Relaxed structures from a DFT study of Sn on Sb's site in Sb2S3 (Pnma)

They can include metastable forms and reference structures, such as a clean host or a free molecule. Learned potentials proposed many of the starting structures, and made any amorphous part.

A periodic cell (S36Sb23Sn, charge -1), relaxed in r2SCAN+rVV10:
60
Lattice="0 0 -11.2231 0 -11.4668 0 -11.522 0 0" pbc="T T T"
Sn -0.007 -10.459 -11.104
Sb -9.643 -6.954 -10.548
Sb -1.883 -6.949 -10.541
Sb -5.76 -6.864 -10.42
S -5.783 -1.449 -10.165
S -9.606 -1.452 -10.147
S -1.96 -1.442 -10.147
S -5.764 -9.126 -9.453
S -9.557 -9.138 -9.425
S -1.963 -9.14 -9.433
Sb -7.689 -2.568 -8.901
Sb -3.866 -2.565 -8.909
Sb -0.02 -2.544 -8.9
S -0.002 -6.231 -8.765
S -7.673 -6.172 -8.737
S -3.849 -6.183 -8.732
S -7.683 -0.542 -7.38
S -3.858 -0.543 -7.382
S -0.009 -0.526 -7.383
Sb -11.51 -8.215 -7.221
Sb -7.673 -8.187 -7.236
Sb -3.83 -8.199 -7.226
S -9.6 -3.438 -6.607
S -5.758 -3.442 -6.582
S -1.919 -3.439 -6.608
S -9.602 -7.134 -5.936
S -5.741 -7.121 -5.902
S -1.896 -7.136 -5.935
Sb -9.609 -1.165 -5.625
Sb -5.769 -1.156 -5.617
Sb -1.933 -1.166 -5.627
Sb -7.665 -4.57 -4.861
Sb -3.838 -4.569 -4.862
Sb -11.513 -4.575 -4.848
S -7.688 -10.009 -4.611
S -3.873 -10.013 -4.606
S -0.024 -10.066 -4.542
S -7.692 -2.292 -3.875
S -3.833 -2.292 -3.873
S -0.002 -2.291 -3.876
Sb -5.777 -8.934 -3.353
Sb -9.619 -9.011 -3.243
Sb -1.938 -8.999 -3.246
S -9.594 -5.201 -3.096
S -5.752 -5.188 -3.099
S -1.911 -5.201 -3.096
S -9.536 -11.026 -1.785
S -1.997 -11.012 -1.784
S -5.766 -10.946 -1.787
Sb -9.585 -3.178 -1.589
Sb -5.744 -3.163 -1.584
Sb -1.904 -3.176 -1.593
S -0.001 -8.069 -0.978
S -7.695 -8.04 -1.032
S -3.838 -8.032 -1.026
S -11.501 -4.263 -0.311
S -7.655 -4.271 -0.329
S -3.824 -4.27 -0.328
Sb -7.697 -10.306 -0.058
Sb -3.835 -10.296 -0.052

A periodic cell (S36Sb23Sn, charge +1), relaxed in r2SCAN+rVV10:
60
Lattice="0 0 -11.2231 0 -11.4668 0 -11.522 0 0" pbc="T T T"
Sb -3.81 -10.318 -11.219
Sb -5.739 -6.959 -10.494
Sb -9.567 -6.845 -10.491
Sb -1.897 -6.844 -10.497
S -5.806 -1.456 -10.164
S -9.662 -1.403 -10.164
S -1.959 -1.432 -10.155
S -9.747 -9.247 -9.663
S -1.739 -9.239 -9.666
S -5.749 -9.224 -9.48
Sb -3.869 -2.551 -8.897
Sb -7.738 -2.534 -8.91
Sb -0.034 -2.536 -8.903
S -11.504 -6.252 -8.721
S -7.703 -6.337 -8.71
S -3.786 -6.348 -8.711
S -7.715 -0.538 -7.363
S -3.87 -0.545 -7.363
S -0.029 -0.53 -7.353
Sb -11.498 -8.277 -7.176
Sb -7.665 -8.342 -7.166
Sb -3.807 -8.347 -7.164
S -9.618 -3.457 -6.589
S -5.785 -3.457 -6.608
S -1.941 -3.459 -6.597
S -5.729 -7.254 -5.962
S -9.563 -7.193 -5.905
S -1.899 -7.196 -5.904
Sb -9.634 -1.191 -5.618
Sb -5.794 -1.199 -5.619
Sb -1.954 -1.193 -5.622
Sb -7.692 -4.554 -4.843
Sb -3.848 -4.557 -4.841
Sb -0.011 -4.548 -4.833
S -0.004 -9.987 -4.583
S -7.701 -10.064 -4.52
S -3.816 -10.08 -4.509
S -3.874 -2.3 -3.853
S -7.692 -2.3 -3.844
S -0.022 -2.293 -3.842
Sb -9.603 -8.861 -3.358
Sb -1.92 -8.867 -3.357
Sb -5.76 -8.968 -3.245
S -9.606 -5.192 -3.09
S -5.768 -5.245 -3.092
S -1.938 -5.185 -3.09
S -5.747 -10.991 -1.756
S -9.705 -10.893 -1.718
S -1.778 -10.901 -1.69
Sb -9.595 -3.179 -1.562
Sb -5.763 -3.243 -1.565
Sb -1.933 -3.176 -1.551
S -11.501 -7.642 -1.232
S -7.65 -8.044 -1
S -3.842 -8.045 -0.996
Sn -11.495 -9.843 -0.261
S -7.693 -4.318 -0.288
S -3.825 -4.322 -0.284
S -11.52 -4.248 -0.278
Sb -7.669 -10.322 -0.01

A periodic cell (S36Sb23Sn, atomic moments summing to 0.7 μB), relaxed in r2SCAN+rVV10:
60
Lattice="0 0 -11.2231 0 -11.4668 0 -11.522 0 0" pbc="T T T"
Sb -9.62 -6.908 -10.523
Sb -1.891 -6.905 -10.522
Sb -5.752 -6.898 -10.438
S -9.644 -1.412 -10.167
S -5.791 -1.445 -10.167
S -1.941 -1.432 -10.164
S -9.621 -9.18 -9.503
S -5.761 -9.178 -9.477
S -1.891 -9.175 -9.509
Sb -7.712 -2.523 -8.902
Sb -3.859 -2.53 -8.89
Sb -0.02 -2.528 -8.905
S -3.837 -6.261 -8.714
S -11.517 -6.243 -8.741
S -7.675 -6.247 -8.72
S -7.699 -0.518 -7.373
S -3.854 -0.52 -7.372
S -0.015 -0.521 -7.369
Sb -7.674 -8.255 -7.203
Sb -3.825 -8.271 -7.19
Sb -11.505 -8.249 -7.205
S -9.604 -3.438 -6.602
S -5.769 -3.432 -6.613
S -1.926 -3.438 -6.607
S -9.585 -7.169 -5.924
S -5.74 -7.205 -5.912
S -1.902 -7.174 -5.927
Sb -9.621 -1.168 -5.621
Sb -5.779 -1.167 -5.621
Sb -1.932 -1.17 -5.619
Sb -11.513 -4.564 -4.857
Sb -7.677 -4.563 -4.855
Sb -3.832 -4.565 -4.853
S -7.699 -10.044 -4.557
S -3.847 -10.048 -4.554
S -0.018 -10.035 -4.568
S -7.686 -2.296 -3.867
S -3.85 -2.297 -3.87
S -0.007 -2.296 -3.871
Sb -9.618 -8.95 -3.288
Sb -5.775 -8.948 -3.301
Sb -1.928 -8.947 -3.294
S -9.596 -5.205 -3.103
S -5.758 -5.213 -3.102
S -1.917 -5.205 -3.104
S -9.612 -10.971 -1.769
S -5.759 -10.966 -1.77
S -1.91 -10.964 -1.762
Sb -9.589 -3.189 -1.582
Sb -5.749 -3.201 -1.576
Sb -1.911 -3.191 -1.579
S -11.516 -7.917 -1.058
S -7.687 -8.044 -1.023
S -3.834 -8.039 -1.015
S -11.504 -4.273 -0.303
S -7.671 -4.287 -0.311
S -3.82 -4.293 -0.311
Sb -7.689 -10.309 -0.033
Sb -3.831 -10.303 -0.027
Sn -11.516 -10.221 -0.035

A periodic cell (S36Sb23Sn, charge -1), relaxed in r2SCAN+rVV10:
60
Lattice="0 0 -11.2231 0 -11.4668 0 -11.522 0 0" pbc="T T T"
Sb -5.756 -6.922 -10.494
Sb -9.638 -6.883 -10.432
Sb -1.884 -6.878 -10.438
S -9.625 -1.448 -10.169
S -5.784 -1.445 -10.166
S -1.945 -1.446 -10.166
S -9.597 -9.174 -9.51
S -5.767 -9.174 -9.515
S -1.938 -9.174 -9.523
Sb -7.697 -2.554 -8.911
Sb -3.862 -2.554 -8.91
Sb -0.018 -2.563 -8.917
S -7.683 -6.233 -8.722
S -3.837 -6.23 -8.725
S -0.007 -6.225 -8.746
S -7.695 -0.541 -7.386
S -3.85 -0.542 -7.384
S -0.011 -0.547 -7.386
Sn -11.511 -8.393 -7.156
Sb -7.679 -8.215 -7.133
Sb -3.822 -8.209 -7.125
S -9.603 -3.453 -6.611
S -1.92 -3.454 -6.609
S -5.762 -3.449 -6.621
S -9.5 -7.148 -5.851
S -5.746 -7.132 -5.894
S -1.993 -7.135 -5.851
Sb -9.606 -1.177 -5.632
Sb -5.771 -1.187 -5.625
Sb -1.934 -1.175 -5.633
Sb -11.517 -4.578 -4.861
Sb -7.691 -4.59 -4.861
Sb -3.826 -4.592 -4.864
S -7.7 -10.045 -4.578
S -3.86 -10.048 -4.576
S -0.022 -10.051 -4.539
S -7.683 -2.298 -3.882
S -3.848 -2.298 -3.883
S -0.005 -2.302 -3.887
Sb -5.777 -8.971 -3.258
Sb -9.604 -8.93 -3.322
Sb -1.95 -8.929 -3.326
S -9.597 -5.192 -3.099
S -5.756 -5.212 -3.095
S -1.914 -5.189 -3.102
S -9.607 -10.95 -1.784
S -5.769 -10.991 -1.779
S -1.931 -10.949 -1.783
Sb -9.581 -3.16 -1.596
Sb -5.746 -3.185 -1.598
Sb -1.912 -3.159 -1.595
S -3.863 -8.039 -1.053
S -7.675 -8.039 -1.049
S -0.003 -8.014 -1.025
S -11.503 -4.259 -0.342
S -7.666 -4.272 -0.329
S -3.818 -4.274 -0.329
Sb -7.7 -10.284 -0.025
Sb -3.839 -10.28 -0.02
Sb -0.015 -10.278 -0.038

A periodic cell (S36Sb23Sn, charge +1), relaxed in r2SCAN+rVV10 with forces of up to 0.11 eV/Å left:
60
Lattice="0 0 -11.2231 0 -11.4668 0 -11.522 0 0" pbc="T T T"
Sb -7.607 -10.329 -11.22
Sb -9.529 -6.836 -10.495
Sb -1.935 -6.833 -10.474
Sb -5.734 -6.902 -10.41
S -5.795 -1.469 -10.191
S -9.622 -1.433 -10.202
S -1.96 -1.442 -10.196
S -5.751 -9.175 -9.416
S -9.742 -9.032 -9.258
S -1.727 -9.035 -9.219
Sb -3.857 -2.552 -8.918
Sb -7.718 -2.549 -8.92
Sb -0.022 -2.497 -8.928
S -11.503 -5.912 -8.827
S -7.659 -6.254 -8.647
S -3.834 -6.256 -8.644
Sn -11.516 -7.949 -7.545
S -7.702 -0.54 -7.393
S -3.86 -0.541 -7.393
S -0.015 -0.487 -7.386
Sb -7.68 -8.357 -7.243
Sb -3.802 -8.349 -7.212
S -5.773 -3.47 -6.653
S -1.925 -3.452 -6.66
S -9.614 -3.451 -6.65
S -9.684 -7.431 -5.951
S -1.812 -7.394 -5.939
S -5.744 -7.278 -5.864
Sb -5.784 -1.21 -5.652
Sb -1.936 -1.202 -5.657
Sb -9.631 -1.197 -5.649
Sb -7.685 -4.59 -4.918
Sb -3.848 -4.588 -4.907
Sb -0.003 -4.602 -4.889
S -7.664 -10.098 -4.499
S -3.875 -10.093 -4.498
S -0.005 -10.158 -4.446
S -7.692 -2.338 -3.906
S -3.859 -2.332 -3.909
S -0.012 -2.337 -3.903
Sb -5.772 -8.845 -3.436
Sb -9.63 -8.987 -3.283
Sb -1.904 -8.989 -3.282
S -9.605 -5.251 -3.153
S -5.765 -5.238 -3.153
S -1.923 -5.246 -3.15
S -9.569 -10.974 -1.701
S -1.937 -10.979 -1.7
S -5.75 -10.924 -1.695
Sb -9.592 -3.226 -1.638
Sb -5.754 -3.249 -1.602
Sb -1.924 -3.223 -1.63
S -11.511 -8.032 -0.965
S -7.694 -8.036 -0.899
S -3.795 -8.04 -0.878
S -11.517 -4.283 -0.363
S -7.685 -4.335 -0.337
S -3.819 -4.338 -0.331
Sb -11.499 -10.313 -0.012
Sb -3.889 -10.347 -0.016

A periodic cell (S36Sb23Sn, atomic moments summing to 0.7 μB), relaxed in r2SCAN+rVV10:
60
Lattice="0 0 -11.2231 0 -11.4668 0 -11.522 0 0" pbc="T T T"
Sb -5.739 -6.915 -10.476
Sb -9.595 -6.887 -10.427
Sb -1.883 -6.885 -10.422
S -9.627 -1.461 -10.2
S -5.789 -1.462 -10.186
S -1.953 -1.462 -10.196
S -5.747 -9.187 -9.496
S -9.634 -9.152 -9.414
S -1.862 -9.151 -9.394
Sb -7.703 -2.563 -8.93
Sb -3.864 -2.563 -8.925
Sb -0.022 -2.557 -8.943
S -7.655 -6.26 -8.694
S -11.509 -6.157 -8.736
S -3.846 -6.248 -8.697
S -7.699 -0.552 -7.401
S -3.856 -0.548 -7.401
S -0.013 -0.543 -7.406
Sb -7.652 -8.274 -7.158
Sb -3.834 -8.263 -7.167
Sn -11.519 -8.228 -7.234
S -9.607 -3.467 -6.626
S -5.771 -3.47 -6.637
S -1.928 -3.466 -6.631
S -9.533 -7.222 -5.892
S -5.739 -7.18 -5.884
S -1.953 -7.207 -5.894
Sb -9.618 -1.192 -5.654
Sb -1.943 -1.194 -5.657
Sb -5.78 -1.207 -5.649
Sb -7.695 -4.6 -4.88
Sb -3.845 -4.597 -4.88
Sb -0.008 -4.581 -4.876
S -11.519 -10.04 -4.586
S -7.673 -10.062 -4.532
S -3.859 -10.062 -4.536
S -7.691 -2.324 -3.896
S -3.854 -2.32 -3.897
S -0.013 -2.315 -3.895
Sb -1.927 -8.958 -3.309
Sb -9.599 -8.943 -3.313
Sb -5.761 -8.947 -3.272
S -9.604 -5.227 -3.124
S -5.764 -5.235 -3.117
S -1.925 -5.231 -3.123
S -9.601 -10.952 -1.759
S -1.905 -10.96 -1.755
S -5.752 -10.968 -1.731
Sb -9.59 -3.21 -1.603
Sb -5.753 -3.223 -1.603
Sb -1.92 -3.212 -1.605
S -11.514 -8.022 -0.973
S -7.679 -8.039 -0.995
S -3.82 -8.038 -0.992
S -11.512 -4.301 -0.34
S -7.671 -4.31 -0.329
S -3.827 -4.313 -0.328
Sb -11.509 -10.295 -0.005
Sb -7.673 -10.296 0
Sb -3.837 -10.299 -0.008

A periodic cell (S72Sb47Sn, charge -1), relaxed in r2SCAN+rVV10:
120
Lattice="0 11.4668 -11.2231 0 -11.4668 -11.2231 -11.522 0 -11.2231" pbc="T T T"
Sb -11.52 3.195 -29.681
Sb -9.598 -1.185 -28.078
S -7.691 1.423 -27.012
S -7.685 -2.304 -26.313
Sb -9.605 2.519 -25.743
S -9.602 -5.224 -25.545
S -9.605 6.24 -25.539
S -9.606 0.504 -24.216
S -5.775 0.507 -24.225
Sb -9.602 -3.2 -24.031
Sb -5.767 -3.197 -24.025
S -7.69 3.432 -23.457
S -7.682 -4.295 -22.764
S -7.676 7.168 -22.763
Sb -3.824 1.135 -22.505
Sb -7.675 1.178 -22.464
Sb -9.648 -6.967 -21.754
Sb -9.593 4.547 -21.688
Sb -5.745 4.559 -21.656
S -9.604 -1.451 -21.385
S -5.768 -1.458 -21.386
S -1.94 -1.471 -21.372
S -9.584 9.995 -21.371
S -9.556 -9.169 -20.655
S -9.607 2.285 -20.702
S -5.779 2.293 -20.691
S -1.969 2.298 -20.657
Sb -7.685 -2.554 -20.125
Sb -3.854 -2.572 -20.122
Sb -7.668 8.895 -20.121
S -7.654 -6.227 -19.941
S -3.829 -6.247 -19.932
S -7.692 5.219 -19.932
S -3.866 5.24 -19.941
S -7.683 -0.534 -18.6
S -3.849 -0.542 -18.603
S 0 -0.531 -18.607
S -7.673 10.924 -18.603
Sb -7.685 -8.254 -18.469
Sb -3.836 3.213 -18.465
Sb -11.521 3.2 -18.4
Sb -7.681 3.198 -18.394
S -9.604 -3.45 -17.829
S -5.773 -3.453 -17.824
S -1.922 -3.452 -17.841
S -9.602 8.014 -17.841
S -5.752 8.013 -17.824
S -9.604 -7.184 -17.17
S -1.918 4.283 -17.169
S -5.748 -7.175 -17.137
S -1.911 -7.176 -17.135
S -9.612 4.29 -17.135
S -5.775 4.293 -17.136
Sb -1.926 -1.185 -16.856
Sb -9.604 -1.183 -16.839
Sb -5.765 -1.181 -16.846
Sb -5.758 10.286 -16.844
Sb -7.682 -4.577 -16.078
Sb -3.847 -4.575 -16.073
Sb -0.002 -4.576 -16.072
Sb -7.678 6.891 -16.072
Sb -3.843 6.89 -16.078
S -3.863 -10.016 -15.812
S -3.833 1.423 -15.787
S -0.001 1.426 -15.79
S -7.662 1.451 -15.812
S -7.687 -2.312 -15.084
S -3.838 -2.304 -15.09
S 0 -2.306 -15.091
S -3.836 9.155 -15.085
Sb -1.925 -8.995 -14.463
Sb -5.773 -8.939 -14.538
Sb -9.602 2.471 -14.459
Sb -5.755 2.528 -14.538
Sb -1.922 2.519 -14.519
S -5.76 -5.221 -14.32
S -1.923 -5.224 -14.322
S -5.764 6.245 -14.32
S -1.92 6.239 -14.316
S -1.996 -11.02 -13.015
S -9.532 0.443 -13.016
S -5.751 0.507 -13.001
S -1.919 0.503 -12.993
Sb -9.6 -3.201 -12.799
Sb -5.758 -3.196 -12.801
Sb -1.922 -3.2 -12.808
Sb -1.925 8.265 -12.799
S -3.842 -8.052 -12.235
S 0.001 -8.065 -12.18
S -7.681 3.416 -12.236
S -3.833 3.431 -12.235
S 0 3.428 -12.232
S -3.84 -4.295 -11.541
S 0 -4.283 -11.534
S -3.848 7.169 -11.539
S -0.001 7.173 -11.53
Sb -7.706 1.136 -11.285
Sb -3.851 1.178 -11.241
Sb -0.003 1.166 -11.244
Sn -0.003 -10.472 -11.108
Sb -1.876 -6.964 -10.528
Sb -1.929 4.547 -10.467
Sb -5.776 4.561 -10.431
S -5.755 -1.458 -10.163
S -1.92 -1.452 -10.162
S -5.746 2.292 -9.47
S -1.918 2.285 -9.48
Sb -3.837 -2.554 -8.901
Sb 0 -2.552 -8.903
Sb 0 8.908 -8.893
S 0 -6.26 -8.749
S -0.001 5.204 -8.716
S -3.84 -0.534 -7.377
S 0 -0.534 -7.374
Sb -3.839 3.198 -7.172
S -1.921 -3.451 -6.606
Sb -1.919 -1.184 -5.616
Sb -0.002 -4.581 -4.847
S -0.001 1.4 -4.53
S -0.001 -2.31 -3.864

A periodic cell (S72Sb47Sn, charge +1), relaxed in r2SCAN+rVV10:
120
Lattice="0 11.4668 -11.2231 0 -11.4668 -11.2231 -11.522 0 -11.2231" pbc="T T T"
S -11.519 -0.5 -29.826
Sb -11.507 3.237 -29.614
Sb -9.599 -1.156 -28.085
Sb -11.52 -4.54 -27.314
S -11.509 1.475 -27.011
S -7.68 1.465 -27.011
S -11.518 -2.281 -26.317
S -7.664 -2.281 -26.326
Sb -9.593 2.559 -25.733
S -9.586 -5.18 -25.565
S -9.604 6.273 -25.558
S -9.589 0.533 -24.222
S -5.744 0.522 -24.231
Sb -9.584 -3.152 -24.047
Sb -5.747 -3.197 -24.041
S -11.506 -7.607 -23.721
S -7.653 3.445 -23.451
S -11.508 3.453 -23.442
S -7.681 -4.275 -22.77
S -11.518 -4.21 -22.764
S -11.519 7.192 -22.765
S -7.69 7.189 -22.763
Sn -11.504 -9.806 -22.744
Sb -11.507 1.177 -22.473
Sb -7.662 1.172 -22.47
Sb -3.809 1.185 -22.488
Sb -9.584 -6.82 -21.755
Sb -9.58 4.578 -21.693
Sb -5.724 4.559 -21.718
S -9.586 -1.419 -21.408
S -5.744 -1.426 -21.41
S -1.902 -1.406 -21.412
S -9.618 10.064 -21.414
S -9.751 -9.212 -20.921
S -1.739 2.253 -20.923
S -9.579 2.309 -20.702
S -5.71 2.29 -20.724
Sb -11.516 -2.515 -20.152
Sb -7.697 8.96 -20.152
Sb -7.667 -2.519 -20.143
Sb -3.818 -2.513 -20.15
Sb -11.518 8.959 -20.149
S -7.726 -6.312 -19.96
S -11.505 -6.231 -19.978
S -3.764 5.159 -19.962
S -3.849 -6.256 -19.944
S -11.508 5.229 -19.94
S -7.643 5.214 -19.945
S -11.516 -0.493 -18.625
S -7.674 -0.5 -18.622
S -3.831 -0.502 -18.616
S -7.686 10.969 -18.616
Sb -11.508 3.186 -18.451
Sb -7.649 3.178 -18.474
Sb -7.691 -8.297 -18.367
Sb -3.799 3.172 -18.373
S -9.599 -3.423 -17.861
S -5.758 -3.425 -17.858
S -5.759 8.045 -17.862
S -1.918 -3.427 -17.84
S -9.6 8.041 -17.84
S -5.788 -7.198 -17.182
S -1.931 -7.194 -17.171
S -9.565 4.272 -17.174
S -5.705 4.268 -17.187
S -9.604 -7.138 -17.141
S -1.891 4.329 -17.142
Sb -9.599 -1.162 -16.88
Sb -5.758 -1.164 -16.872
Sb -1.916 -1.157 -16.863
Sb -5.757 10.306 -16.874
Sb -11.52 -4.527 -16.085
Sb -7.682 -4.538 -16.086
Sb -3.836 -4.541 -16.092
Sb -7.682 6.928 -16.097
Sb -3.836 6.929 -16.088
S -3.812 -10.049 -15.756
S -7.681 1.417 -15.761
S -11.507 1.493 -15.836
S -3.818 1.464 -15.791
S -11.519 -2.266 -15.101
S -7.677 -2.275 -15.102
S -3.849 -2.282 -15.101
S -3.839 9.193 -15.105
Sb -1.908 -8.84 -14.624
Sb -9.586 2.628 -14.626
Sb -5.746 -8.922 -14.51
Sb -5.752 2.547 -14.516
Sb -1.905 2.561 -14.513
S -5.766 -5.212 -14.338
S -1.928 -5.181 -14.339
S -5.751 6.255 -14.341
S -1.915 6.273 -14.336
S -1.78 -10.869 -12.96
S -5.754 0.525 -13.01
S -1.906 0.535 -13.001
S -9.708 0.599 -12.964
Sb -9.605 -3.177 -12.809
Sb -5.769 -3.195 -12.818
Sb -1.933 -3.151 -12.822
Sb -1.914 8.288 -12.808
S -3.825 -8.01 -12.258
S -7.667 3.458 -12.256
S -3.839 3.445 -12.227
S -3.834 -4.274 -11.545
S -3.826 7.185 -11.54
Sb -7.678 1.184 -11.267
Sb -3.829 1.171 -11.246
Sb -1.895 -6.819 -10.533
Sb -5.76 4.557 -10.495
Sb -1.907 4.577 -10.47
S -5.771 -1.424 -10.187
S -1.926 -1.419 -10.184
S -5.783 2.288 -9.501
S -1.917 2.307 -9.481
Sb -3.844 -2.519 -8.919
S -3.839 -0.497 -7.401
Sb -3.845 3.177 -7.245
S -1.918 -3.422 -6.641
Sb -1.917 -1.161 -5.658

A periodic cell (S72Sb47Sn, atomic moments summing to 0.7 μB), relaxed in r2SCAN+rVV10:
120
Lattice="0 11.4668 -11.2231 0 -11.4668 -11.2231 -11.522 0 -11.2231" pbc="T T T"
Sb -11.516 3.204 -29.653
Sb -9.601 -1.174 -28.076
S -11.519 1.444 -27.01
S -7.681 1.439 -27.007
S -11.52 -2.295 -26.316
S -7.674 -2.293 -26.32
Sb -9.6 2.537 -25.74
S -9.598 -5.211 -25.556
S -9.603 6.253 -25.555
S -9.598 0.517 -24.219
S -5.756 0.505 -24.226
Sb -9.594 -3.185 -24.039
Sb -5.757 -3.195 -24.035
S -11.514 -7.906 -23.522
S -11.518 3.439 -23.453
S -7.676 3.437 -23.456
S -11.519 -4.265 -22.765
S -7.678 -4.288 -22.77
S -7.686 7.181 -22.765
Sn -11.52 -10.197 -22.507
Sb -11.521 1.172 -22.471
Sb -7.672 1.174 -22.469
Sb -3.831 1.161 -22.482
Sb -9.619 -6.902 -21.746
Sb -9.593 4.56 -21.695
Sb -5.743 4.558 -21.688
S -9.595 -1.44 -21.399
S -5.754 -1.445 -21.397
S -1.909 -1.425 -21.395
S -9.615 10.043 -21.396
S -9.634 -9.187 -20.757
S -1.882 2.28 -20.755
S -9.595 2.293 -20.71
S -5.749 2.291 -20.707
Sb -11.519 -2.538 -20.139
Sb -7.676 -2.541 -20.133
Sb -3.83 -2.532 -20.131
Sb -7.688 8.937 -20.133
S -11.517 -6.253 -19.968
S -3.827 5.203 -19.952
S -7.685 -6.261 -19.949
S -3.842 -6.254 -19.943
S -11.517 5.217 -19.943
S -7.672 5.215 -19.943
S -11.519 -0.516 -18.615
S -7.678 -0.519 -18.613
S -3.837 -0.516 -18.607
S 0 -0.518 -18.6
S -7.684 10.954 -18.608
Sb -7.68 -8.269 -18.426
Sb -11.516 3.195 -18.425
Sb -7.676 3.189 -18.431
Sb -3.833 3.197 -18.426
S -5.762 8.03 -17.85
S -9.601 -3.44 -17.847
S -5.759 -3.439 -17.847
S -1.921 -3.44 -17.839
S -9.601 8.027 -17.84
S -9.602 -7.172 -17.161
S -5.762 -7.19 -17.156
S -1.919 -7.18 -17.156
S -9.594 4.288 -17.157
S -5.752 4.278 -17.158
S -1.912 4.295 -17.162
Sb -9.601 -1.174 -16.864
Sb -5.762 -1.174 -16.86
Sb -1.92 -1.175 -16.853
Sb -5.758 10.294 -16.863
Sb -7.682 -4.561 -16.085
Sb -3.84 -4.56 -16.081
Sb 0.001 -4.56 -16.083
Sb -7.682 6.909 -16.084
Sb -3.84 6.908 -16.087
S -3.836 -10.035 -15.782
S -11.52 1.444 -15.786
S -7.677 1.434 -15.784
S -3.833 1.439 -15.786
S -7.682 -2.295 -15.099
S -3.844 -2.295 -15.095
S -3.838 9.174 -15.102
Sb -5.759 -8.937 -14.517
Sb -1.917 -8.93 -14.516
Sb -9.601 2.537 -14.519
Sb -5.758 2.531 -14.521
Sb -1.918 2.537 -14.517
S -5.764 -5.218 -14.331
S -1.921 -5.211 -14.332
S -5.757 6.251 -14.334
S -1.921 6.255 -14.333
S -1.91 -10.958 -12.989
S -9.606 0.514 -12.989
S -5.759 0.507 -13.004
S -1.919 0.516 -12.997
Sb -9.605 -3.191 -12.812
Sb -5.763 -3.196 -12.812
Sb -1.925 -3.186 -12.815
Sb -1.917 8.276 -12.81
S -3.833 -8.035 -12.239
S -7.681 3.43 -12.241
S -3.838 3.437 -12.232
S -3.841 -4.288 -11.546
S -3.835 7.179 -11.542
S 0.001 7.178 -11.544
Sb -7.68 1.159 -11.259
Sb -3.844 1.173 -11.245
Sb -1.891 -6.903 -10.523
Sb -5.769 4.558 -10.464
Sb -1.917 4.561 -10.472
S -5.765 -1.444 -10.175
S -1.923 -1.441 -10.175
S -5.765 2.29 -9.484
S -1.92 2.293 -9.487
Sb -3.842 -2.54 -8.908
Sb 0 8.935 -8.909
S -3.84 -0.516 -7.392
Sb -3.836 3.189 -7.204
S -1.919 -3.439 -6.626
Sb -1.919 -1.173 -5.642
Sb 0 -4.56 -4.862
S 0 -2.293 -3.879

A periodic cell (S36Sb23Sn, charge +1), relaxed in HSE06:
60
Lattice="0 0 -11.2231 0 -11.4668 0 -11.522 0 0" pbc="T T T"
Sb -3.817 -10.309 -11.215
Sb -5.733 -6.977 -10.505
Sb -9.568 -6.854 -10.497
Sb -1.894 -6.853 -10.504
S -5.802 -1.459 -10.147
S -9.649 -1.422 -10.147
S -1.965 -1.448 -10.139
S -9.756 -9.229 -9.682
S -1.733 -9.225 -9.684
S -5.749 -9.213 -9.493
Sb -7.729 -2.51 -8.896
Sb -3.875 -2.529 -8.885
Sb -0.035 -2.509 -8.9
S -7.703 -6.37 -8.734
S -3.781 -6.382 -8.734
S -11.505 -6.284 -8.743
S -7.714 -0.552 -7.345
S -3.868 -0.561 -7.345
S -0.028 -0.552 -7.335
Sb -11.496 -8.256 -7.171
Sb -7.664 -8.324 -7.176
Sb -3.809 -8.328 -7.171
S -9.617 -3.444 -6.578
S -5.785 -3.443 -6.595
S -1.94 -3.445 -6.584
S -5.732 -7.269 -5.975
S -9.564 -7.209 -5.918
S -1.902 -7.211 -5.917
Sb -9.635 -1.201 -5.618
Sb -5.794 -1.21 -5.617
Sb -1.953 -1.203 -5.621
Sb -7.696 -4.541 -4.843
Sb -3.843 -4.543 -4.839
Sb -0.008 -4.535 -4.835
S -0.004 -9.982 -4.561
S -7.699 -10.057 -4.5
S -3.82 -10.075 -4.491
S -7.69 -2.311 -3.86
S -3.873 -2.309 -3.867
S -0.02 -2.303 -3.856
Sb -9.604 -8.893 -3.343
Sb -1.924 -8.901 -3.342
Sb -5.761 -8.988 -3.237
S -9.608 -5.177 -3.11
S -5.769 -5.222 -3.113
S -1.935 -5.172 -3.109
S -5.751 -10.968 -1.733
S -9.71 -10.868 -1.687
S -1.78 -10.876 -1.664
Sb -5.762 -3.261 -1.575
Sb -9.594 -3.205 -1.575
Sb -1.931 -3.202 -1.565
S -11.505 -7.619 -1.234
S -7.651 -8.059 -0.983
S -3.841 -8.06 -0.983
Sn -11.5 -9.805 -0.267
S -7.693 -4.304 -0.304
S -3.826 -4.307 -0.301
S 0.001 -4.237 -0.297
Sb -7.667 -10.312 -0.001
